First-principles data

1. Y$_3$Pd$_2$ (0001) surface [R-3, #148]: r²SCAN adsorption energy of whole CH4 in r2SCAN -0.23 eV
2. Y$_3$InO$_6$ [Ia-3, #206], neutral indium vacancy ($\mathrm{V_{In}}$), In-rich: r²SCAN formation energy 9.01 eV
3. SrPt$_2$Al$_3$ [C2/m, #12]: r²SCAN volume 19.1 Å³ per atom
4. CoNi$_2$Bi$_2$S$_2$ [C2/m, #12]: r²SCAN volume 18.3 Å³ per atom
5. CsBi$_4$Se$_7$ [C2/m, #12]: r²SCAN density 6.07 g/cm³, energy above competing phases 17 meV/atom, cohesive energy 2.87 eV/atom
6. SrCu$_4$Sn$_2$ (310) surface [I4/mcm, #140]: PBEsol work function 3.95 eV
7. alpha-uranium disilicide: r²SCAN volume 18.7 Å³ per atom [lab value: volume = 18.14 Å³/atom (diffraction)]
8. FeCo5 [Cmmm]: r²SCAN elongation of the equilibrium shape 1.08, flatness of the equilibrium shape 1.002, share of the equilibrium shape on its main form of face 36 %, mean surface energy of the equilibrium shape 2.61 J/m², formation energy of a 5 nm particle 0.210 eV per atom, sphericity of the equilibrium shape 0.96
9. Hf$_2$Co$_2$Zn (011) surface [Immm, #71]: r²SCAN surface energy 2.19 J/m²
10. HfRuSi [Ima2, #46]: r²SCAN formation energy -0.99 eV per atom
11. Ti$_3$MnB$_4$ (013) surface [Pmmm, #47]: r²SCAN surface energy 2.90 J/m²
12. arsenopyrite-type OsAsS, neutral sulfur vacancy ($\mathrm{V_{S}}$), S-rich: r²SCAN formation energy 5.05 eV
13. Ca$_2$In (101) surface [Pnma, #62]: PBEsol work function 3.20 eV
14. CsCuTeS$_3$ [P2$_1$3, #198]: r2SCAN+rVV10 shear modulus 7 GPa, Young's modulus 19 GPa
15. ScOsGe [P-62m, #189]: r²SCAN elongation of the equilibrium shape 1, flatness of the equilibrium shape 1.16, mean surface energy of the equilibrium shape 2.017 J/m², formation energy of a 5 nm particle -0.441 eV per atom, sphericity of the equilibrium shape 0.95
16. Be$_{35}$MoO$_{36}$ [P3m1, #156]: r2SCAN0 formation energy -2.90 eV per atom